First-principles data

Within DFT (r2SCAN), V$_2$NbTaO$_6$ (space group R3) (FM ordering) is found to have a lattice parameter along the a axis of 5.141 Å, a unit cell dimension c of 14.59 Å, a density ρ of 7.036 g cm⁻³ and an average nearest-neighbour interatomic distance of 2.039 Å. PbY$_6$Ge$_3$Si$_4$ (space group P1) (-3% (001) biaxial strain) was studied in DFT (r2SCAN), where its lattice parameter along the a axis equals 5.634 Å, its unit-cell edge length b equals 7.238 Å, its unit cell dimension c equals 8.396 Å, its density ρ equals 5.952 g cm⁻³, its average nearest-neighbour interatomic distance equals 2.611 Å and its shortest bond length from Si to its first coordination sphere equals 2.371 Å. Sn$_5$Fe$_6$Eu$_2$Dy (space group Immm) was studied in PBE+U, where its lattice parameter along the a axis equals 4.415 Å, its unit-cell edge length b equals 10.20 Å and its unit cell dimension c equals 12.66 Å. Within DFT (r2SCAN), Pt$_6$CrV (space group P4/mmm) (-1.5% (001) biaxial strain) is found to have a lattice parameter along the a axis of 5.419 Å, a unit cell dimension c of 3.963 Å, a density ρ of 18.17 g cm⁻³, an average nearest-neighbour interatomic distance of 2.696 Å, a shortest bond length from Cr to its first coordination sphere of 2.709 Å and a longest Cr bond length in the first coordination shell of 2.770 Å. Measurements on unstrained Cu2ZnGeSe4 (stannite, I-42m) find a density of 5.48 g/cm³ (pycnometry). Within DFT (r2SCAN), Cu2ZnGeSe4 (space group Pmn21) (-0.8% biaxial strain in the (100) plane) is found to have a lattice parameter along the a axis of 7.900 Å, a unit-cell edge length b of 6.779 Å, a unit cell dimension c of 6.451 Å, a density ρ of 5.585 g cm⁻³, an average nearest-neighbour interatomic distance of 2.390 Å and a shortest bond length from Cu to its first coordination sphere of 2.383 Å. RbHg2ScTe4 (space group I222) was studied in hybrid DFT (HSE06), where its lattice parameter along the a axis equals 7.311 Å, its unit-cell edge length b equals 9.199 Å, its unit cell dimension c equals 9.727 Å, its density ρ equals 5.290 g cm⁻³, its average nearest-neighbour interatomic distance equals 2.838 Å and its shortest bond length from Hg to its first coordination sphere equals 2.657 Å. Ga2Al3BAs6 (space group Cm) (-1.2% biaxial strain in the (010) plane) was studied in DFT (r2SCAN), where its lattice parameter along the a axis equals 20.07 Å, its unit-cell edge length b equals 3.936 Å, its unit cell dimension c equals 6.720 Å, its density ρ equals 4.510 g cm⁻³, its average nearest-neighbour interatomic distance equals 2.317 Å and its shortest bond length from As to its first coordination sphere equals 2.099 Å. Pb$_5$STe$_4$ (space group R-3m) was studied in DFT (r2SCAN), where its lattice parameter along the a axis equals 4.541 Å, its unit cell dimension c equals 55.54 Å, its density ρ equals 7.929 g cm⁻³ and its average nearest-neighbour interatomic distance equals 3.190 Å. CuRuAl2 (space group P4/mmm) was studied in DFT (r2SCAN), where its lattice parameter along the a axis equals 3.016 Å, its unit cell dimension c equals 17.33 Å, its density ρ equals 6.905 g cm⁻³ and its average nearest-neighbour interatomic distance equals 2.542 Å. Within hybrid DFT (HSE06), CsRb3Pd2H8 (space group P-4) (at 2 GPa) is found to have a lattice parameter along the a axis of 5.784 Å, a unit cell dimension c of 8.302 Å, a density ρ of 3.648 g cm⁻³, an average nearest-neighbour interatomic distance of 2.002 Å, a shortest bond length from Cs to its first coordination sphere of 2.934 Å and a longest Cs bond length in the first coordination shell of 3.044 Å. CuNiSr$_2$P$_2$ (space group P-6m2) was studied in DFT (r2SCAN), where its lattice parameter along the a axis equals 3.991 Å, its unit cell dimension c equals 8.810 Å, its density ρ equals 4.912 g cm⁻³ and its average nearest-neighbour interatomic distance equals 2.592 Å. Within DFT (r2SCAN), RuRh8 (space group I4/mmm) is found to have a lattice parameter along the a axis of 8.069 Å, a unit cell dimension c of 3.799 Å, a density ρ of 12.41 g cm⁻³, an average nearest-neighbour interatomic distance of 2.660 Å, a shortest bond length from Rh to its first coordination sphere of 2.646 Å and a longest Rh bond length in the first coordination shell of 2.732 Å. Within DFT-PBEsol, GaSc$_3$ (space group Pm-3m) is found to have a lattice parameter along the a axis of 4.321 Å, a density ρ of 4.210 g cm⁻³ and an average nearest-neighbour interatomic distance of 3.056 Å. AlCo$_2$Si$_2$ (space group P-3m1) was studied in DFT (r2SCAN), where its lattice parameter along the a axis equals 3.891 Å, its unit cell dimension c equals 4.583 Å, its density ρ equals 5.554 g cm⁻³, its average nearest-neighbour interatomic distance equals 2.270 Å, its shortest bond length from Al to its first coordination sphere equals 2.366 Å and its longest Al bond length in the first coordination shell equals 2.366 Å. Zn$_5$NiTi (space group P4/mmm) was studied in DFT (r2SCAN), where its lattice parameter along the a axis equals 4.082 Å, its unit cell dimension c equals 6.104 Å, its density ρ equals 7.078 g cm⁻³, its average nearest-neighbour interatomic distance equals 2.496 Å, its shortest bond length from Zn to its first coordination sphere equals 2.417 Å and its longest Zn bond length in the first coordination shell equals 2.886 Å. MoTa$_2$Si$_2$C$_5$ (space group P3m1) was studied in DFT-PBEsol, where its lattice parameter along the a axis equals 3.194 Å, its unit cell dimension c equals 27.68 Å, its density ρ equals 7.798 g cm⁻³ and its average nearest-neighbour interatomic distance equals 1.966 Å. In the lab, SnO2 (Pbcn) shows a = 4.714, b = 5.727, c = 5.214 Å (powder, X-ray diffraction, on the paper's own axes). In the lab, unstrained SnO2 (rutile, P42/mnm) shows a density of 6.85 g/cm³. Within DFT (r2SCAN), α-PbO2-type tin dioxide (space group Pbcn) (-4.5% (100) biaxial strain) is found to have a lattice parameter along the a axis of 4.980 Å, a unit-cell edge length b of 5.494 Å, a unit cell dimension c of 5.012 Å, a density ρ of 7.300 g cm⁻³, an average nearest-neighbour interatomic distance of 2.011 Å and a shortest bond length from Sn to its first coordination sphere of 2.011 Å. Within DFT (r2SCAN), Sr$_3$C (space group Cmme) (external pressure of 2 GPa) is found to have a lattice parameter along the a axis of 6.621 Å, a unit-cell edge length b of 20.93 Å, a unit cell dimension c of 3.777 Å, a density ρ of 3.488 g cm⁻³, an average nearest-neighbour interatomic distance of 2.886 Å and a shortest bond length from Sr to its first coordination sphere of 2.594 Å. As measured, ZrS3 (P21/m) has a = 5.134, b = 3.636, c = 9.003 Å (powder XRD, on the paper's own axes). As measured, unstrained ZrS3 (monoclinic, P21/m) has a density of 3.66 g/cm³ (298 K). Within HSE06+D3, zirconium trisulfide (space group P2$_1$/m) ([001] axis strained uniaxially by -1.5%) is found to have a lattice parameter along the a axis of 5.128 Å, a unit-cell edge length b of 3.624 Å, a unit cell dimension c of 9.025 Å, a density ρ of 3.735 g cm⁻³, an average nearest-neighbour interatomic distance of 2.320 Å and a shortest bond length from Zr to its first coordination sphere of 2.593 Å. Experiment gives Sn2Rh (I4/mcm) a = 6.41, c = 5.656 Å (diffraction). Experiment gives Sn2Rh (CoGe2 type) a density of 9.39 g/cm³ (low-temperature form). Sn$_2$Rh (space group I4/mcm) was studied in DFT (r2SCAN), where its lattice parameter along the a axis equals 6.436 Å, its unit cell dimension c equals 5.728 Å, its density ρ equals 9.526 g cm⁻³, its average nearest-neighbour interatomic distance equals 2.804 Å, its shortest bond length from Rh to its first coordination sphere equals 2.804 Å and its longest Rh bond length in the first coordination shell equals 2.864 Å. C$_4$H$_{24}$Cl$_2$N$_8$NiO$_8$S$_4$ (space group P-1) was studied in rVV10, where its lattice parameter along the a axis equals 7.967 Å, its unit-cell edge length b equals 8.559 Å, its unit cell dimension c equals 8.715 Å, its density ρ equals 1.888 g cm⁻³ and its average nearest-neighbour interatomic distance equals 1.223 Å. Within DFT (r2SCAN), Au$_8$Rh (space group I4/mmm) ([001] axis strained uniaxially by +3%) is found to have a lattice parameter along the a axis of 8.524 Å, a unit cell dimension c of 4.260 Å, a density ρ of 18.01 g cm⁻³, an average nearest-neighbour interatomic distance of 2.808 Å, a shortest bond length from Rh to its first coordination sphere of 2.817 Å and a longest Rh bond length in the first coordination shell of 2.907 Å. In experiments on Bi2Ba2O5 (P21/c), a = 7.341, b = 7.579, c = 6.072 Å (synchrotron X-ray and neutron powder diffraction, on the paper's own axes). Bi$_2$Ba$_2$O$_5$ (space group P2$_1$/c) ([010] axis strained uniaxially by +0.75%) was studied in DFT (r2SCAN), where its lattice parameter along the a axis equals 7.399 Å, its unit-cell edge length b equals 7.598 Å, its unit cell dimension c equals 6.131 Å, its density ρ equals 7.569 g cm⁻³, its average nearest-neighbour interatomic distance equals 2.215 Å and its shortest bond length from Ba to its first coordination sphere equals 2.590 Å. When unstrained GdH3 (LaF3 type (tysonite), P63/mmc) is measured, a = 3.73, c = 6.71 Å. When unstrained GdH3 (hexagonal) is measured, the density is 6.57 g/cm³. Within DFT-PBEsol, gadolinium trihydride (space group P6$_3$/mmc) (+1% (0001) biaxial strain) is found to have a lattice parameter along the a axis of 3.717 Å, a unit cell dimension c of 6.565 Å, a density ρ of 6.776 g cm⁻³, an average nearest-neighbour interatomic distance of 2.079 Å, a shortest bond length from H to its first coordination sphere of 2.012 Å and a longest H bond length in the first coordination shell of 2.494 Å. In experiments on SiS2 (Ibam), a = 5.564 Å (structure determination, on the paper's own axes). In experiments on unstrained SiS2 (orthorhombic, Ibam), the density is 2.02 g/cm³. Within HSE06+D3, orthorhombic silicon disulfide (space group Ibam) (-4.5% (010) biaxial strain) is found to have a lattice parameter along the a axis of 5.313 Å, a unit-cell edge length b of 10.50 Å, a unit cell dimension c of 5.285 Å, a density ρ of 2.076 g cm⁻³, an average nearest-neighbour interatomic distance of 2.110 Å and a shortest bond length from Si to its first coordination sphere of 2.110 Å. Experimentally, LaCsS2 (R-3m) has a = 4.306, c = 24.08 Å (α-NaFeO2 type, X-ray diffraction). LaCsS$_2$ (space group R-3m) was studied in DFT (r2SCAN), where its lattice parameter along the a axis equals 4.334 Å, its unit cell dimension c equals 24.25 Å, its density ρ equals 4.242 g cm⁻³, its average nearest-neighbour interatomic distance equals 3.083 Å, its shortest bond length from La to its first coordination sphere equals 2.925 Å and its longest La bond length in the first coordination shell equals 2.925 Å. Within DFT (r2SCAN), Mo$_2$La$_2$C$_3$ (space group C2/m) is found to have a lattice parameter along the a axis of 12.45 Å, a unit-cell edge length b of 3.481 Å, a unit cell dimension c of 6.004 Å, a density ρ of 7.251 g cm⁻³, an average nearest-neighbour interatomic distance of 2.220 Å and an angle β between the conventional lattice vectors a and c of 117.1 degrees. La4Ni3PtO10 (space group P-1) was studied in hybrid DFT (HSE06), where its lattice parameter along the a axis equals 5.587 Å, its unit-cell edge length b equals 5.615 Å, its unit cell dimension c equals 7.592 Å, its density ρ equals 7.633 g cm⁻³, its average nearest-neighbour interatomic distance equals 2.041 Å and its shortest bond length from Ni to its first coordination sphere equals 1.871 Å. In$_3$Pt$_7$ (space group C2/m) (external pressure of 10 GPa) was studied in DFT (r2SCAN), where its lattice parameter along the a axis equals 14.37 Å, its unit-cell edge length b equals 4.022 Å, its unit cell dimension c equals 5.635 Å, its density ρ equals 17.92 g cm⁻³, its average nearest-neighbour interatomic distance equals 2.761 Å and its shortest bond length from Pt to its first coordination sphere equals 2.730 Å. Within DFT (r2SCAN), Pt2Al (space group Pnma) (+0.5% biaxial strain in the (100) plane) is found to have a lattice parameter along the a axis of 5.387 Å, a unit-cell edge length b of 4.096 Å, a unit cell dimension c of 7.981 Å, a density ρ of 15.73 g cm⁻³, an average nearest-neighbour interatomic distance of 2.549 Å and a shortest bond length from Al to its first coordination sphere of 2.544 Å. Within DFT-PBEsol, lanthanum yttrium oxide (space group P3m1) is found to have a lattice parameter along the a axis of 3.779 Å, a unit cell dimension c of 5.912 Å, a density ρ of 6.263 g cm⁻³ and an average nearest-neighbour interatomic distance of 2.308 Å. Experiment gives N2 (β, hcp, P63/mmc) at ambient pressure a density of 0.995 g/cm³ (39 K, X-ray diffraction). Experiment gives N2 (β-N, P63/mmc) at ambient pressure a = 4.046, c = 6.629 Å. N (space group P63/mmc) (at 1 GPa) was studied in HSE06+D3, where its lattice parameter along the a axis equals 3.466 Å, its density ρ equals 1.257 g cm⁻³, its average nearest-neighbour interatomic distance equals 1.102 Å, its shortest bond length from N to its first coordination sphere equals 1.102 Å, its longest N bond length in the first coordination shell equals 1.102 Å and its relative change in volume ΔV/V$_0$ equals -14.43 %.